Computed values

Co5Ni2In11 (C2), pH: 7 / a Pourbaix diagram (r²SCAN, with tabulated energies of ions and oxides) / ΔG_pbx (pH 7, 1.23 V) 3.72 eV atom⁻¹ / fraction of non-O, non-H atoms dissolved or released as gas at pH 7 and 1.23 V 11 % / Pilling–Bedworth ratio for the O-containing solids formed at pH 7 and 1.23 V 2.6